Computed values

We ran DFT-LDA on Li₂N₂S₅O (C2) and found that its volume per atom is 14.6 Å3/atom.
We ran GGA-PBEsol on Al₂In₂PAs₃ (Pm) and found that its volume per atom is 24.6 Å3/atom.
We ran GGA-PBE on In₂PAs (R3m) and found that its volume per atom is 28.0 Å3/atom.
When FeNiB₂ (Pmn2₁) is calculated with PET-OMat-S (machine-learned potential) (remark: doubtful: it relaxed to a cell whose proportions differ from the given one's by over 8%), the volume per atom is 7.9 Å3/atom.
When Mg₃CdS₄ (Pm3̄m) is calculated with r²SCAN, the volume per atom is 18.4 Å3/atom.
We ran GGA-PBEsol on Y₃TlSi (Pm3̄m) and found that its volume per atom is 29.8 Å3/atom.
We ran PET-OMat-S (machine-learned potential) on ScIn₅Y₂N₈ (Pm) and found that its volume per atom is 13.3 Å3/atom.
We ran PET-OMAD-S (machine-learned potential) on Ti2MoAl (Fm-3m) and found that its volume per atom is 15.4 Å3/atom.
When WMoSe2Te2 (Pm) is calculated with PET-OMat-S+D3(BJ) (machine-learned potential), the volume per atom is 22.5 Å3/atom.
We ran PET-OMat-S+D3(BJ) (machine-learned potential) on ZrGeO4 (C2/m) and found that its volume per atom is 13.2 Å3/atom. Measurements on ZrGeO4 (I41/a) find a volume of 10.41 Å³/atom (diffraction).
We ran DFT-LDA on wurtzite BP and found that its volume per atom is 11.3 Å3/atom. Experimentally, BP (F-43m) has a volume of 11.68 Å³/atom (diffraction).
When MnP-type PtGe (Pnma) is calculated with PET-OMat-S (machine-learned potential), the volume per atom is 16.8 Å3/atom. Experimentally, PtGe (Pnma) has a volume of 16.08 Å³/atom (diffraction).
We ran GGA-PBEsol on MgZn3Ge4Te12 (Pm) and found that its volume per atom is 28.0 Å3/atom.
We ran GGA-PBE on Sr₂TiSnO₆ (P4/mmm) and found that its volume per atom is 13.0 Å3/atom.
We ran PET-OMat-S (machine-learned potential) on ZnCdS₂ (P4̄m2) and found that its volume per atom is 23.0 Å3/atom.
We ran PBE+D3(BJ) on β-InSe (P6₃/mmc) and found that its volume per atom is 29.2 Å3/atom.
We ran GGA-PBEsol on Y3ThN4 (Pm-3m) and found that its volume per atom is 15.1 Å3/atom.
When Zn₂TeS (P4̄m2) is calculated with GGA-PBE, the volume per atom is 24.5 Å3/atom.
We ran DFT-LDA on PtNiGeSi (Pmc2₁) and found that its volume per atom is 13.8 Å3/atom.
When Si₃GeSn₂ (Imm2) is calculated with PET-OMat-S (machine-learned potential), the volume per atom is 25.7 Å3/atom.
We ran r²SCAN on spinel Mg₂SiO₄ and found that its volume per atom is 9.3 Å3/atom. Measurements on it find a volume of 9.36 Å³/atom (diffraction).
When MnFe₂Ni₉ (P3̄m1) is calculated with MEAM (force field), the volume per atom is 11.3 Å3/atom.
We ran GGA-PBEsol on TiGeSi (Fdd2) and found that its volume per atom is 14.6 Å3/atom.
We ran DFT-LDA on germanane (GeH) (P3̄m1) and found that its volume per atom is 15.9 Å3/atom.